Computed values

compound, space group, system, measured, theory, computed band gap [eV]
wurtzite indium monophosphide, -, at 0.5 GPa, "InP (wurtzite, P63mc): band gap 1.49 eV (nanostructure, 10 K, transient Rayleigh scattering)", GW (G0W0@PBE), 1.12
SnGeS2Se2, -, "sheet, +2% uniaxial strain along a shortest lattice vector, other dimensions held", -, PBEsol, 0.28
KMnAs, P4/nmm, -, -, PBE, 0.41
Cu4In3GaO8, P2/m, -, -, HSE06, 1.76